DFT results

compound	space group	case	theory	remark	result	lab value
KGeTaS5	P-1	Hf substituting for Ta, 1 in 6	hybrid DFT (HSE06)	doubtful: it includes the strain energy of another functional's geometry	ΔE_sub -0.11 eV	-
Co2Pt6Ni	Fmmm, no. 69	-	DFT (PBEsol)	-	cell volume per atom 13.7 A^3/atom	-
clinopyroxene magnesium metagermanate	-	Mo dopant on a Mg site (Mo_{Mg}) (site 2 of 2), 25% Mo doping	r2SCANh	doubtful: the moment doesn't fit the electron count, so bands are partly filled on this k-mesh	calculated largest energy gap near the Fermi level 1.657 eV; calculated energy separation between the highest filled and lowest empty states 0.000 eV; total spin magnetic moment of the cell 3.167 μ_B; largest local magnetic moment (spin contribution) 1.990 μ_B	undoped MgGeO3 (Pbca): optical gap 5.68 eV (polycrystal, 295 K, diffuse reflectance)
FrCrSe2	-	(11-20) film, about 8 Å thick (on the ordered crystal's own axes)	DFT (r2SCAN)	-	electron affinity 2.76 eV	-